DFT results

Compound & Symmetry & measured & Theory & Result \\
\hline
WS2 & Pm & - & GGA-PBE & magnetization M 0.01 Bohr magnetons per atom \\
RbTl4Br5 & C2/m & - & r2SCAN meta-GGA & magnetization M 0.00 Bohr magnetons per atom \\
Ca2 N2 Y1 & P-3m1, #164 & - & r2SCAN meta-GGA & enthalpy of formation -1.31 eV atom⁻¹ \\
Mg5TeSe3S & P1 & - & r2SCAN+rVV10 & calculated density 3.24 g cm⁻³; formation energy with respect to competing phases 39 meV/atom; cohesive energy 3.67 eV atom⁻¹ \\
As1 Fe1 O3 & R-3, #148 & - & r2SCAN+rVV10 & calculated density 4.47 g cm⁻³; formation energy with respect to competing phases 52 meV/atom; cohesive energy 4.77 eV atom⁻¹ \\
Al1 Be1 N2 Ni1 & R3m, #160 & - & GGA-PBE & maximum local moment m$_{max}$ 0.33 μ_B; net magnetization 0.10 T; unsigned degree of spin polarisation at E$_F$ 47 %; energy advantage of parallel spin alignment over the best alternative arrangement 1 meV per magnetic atom \\
Cd5 Cs4 Cu2 Se8 & I222, #23 & - & HSE06 hybrid DFT & computed E$_g$ (direct) 1.78 eV \\
N1 Te2 Th1 & Cmcm, #63 & - & optB86b-vdW & magnetization M 0.00 Bohr magnetons per atom \\
Pb$_2$ZrTiO$_6$ (PZT 50/50) & P4mm, #99 & - & GGA-PBE & magnetization M 0.00 Bohr magnetons per atom \\
O4 Zr3 & I-43d, #220 & - & GGA-PBE & enthalpy of formation -2.51 eV atom⁻¹ \\
Ag3 Na1 Se2 & C2/m, #12 & - & r2SCAN meta-GGA & magnetization M 0.00 Bohr magnetons per atom \\
CaMnGe & P-62m & CaMnGe (P4/nmm): volume 21.53 Å³/atom (diffraction) & r2SCAN meta-GGA & atomic volume 21.0 A^3/atom \\
Ba2NiNbO6 & Fm-3m & - & HSE06 hybrid DFT & HSE06 band gap 0.00 eV \\
As2 Pb1 Rb2 & Ibam, #72 & - & HSE06 hybrid DFT & computed E$_g$ (direct) 1.21 eV; calculated density 4.53 g cm⁻³; formation energy with respect to competing phases 59 meV/atom \\
Lu3MgAu2In3 & P-62m & - & r2SCAN meta-GGA & K$_0$ 81 GPa \\
Al2 Ga3 Mn5 & P4/mmm, #123 & - & r2SCAN meta-GGA & magnetization M 0.00 Bohr magnetons per atom \\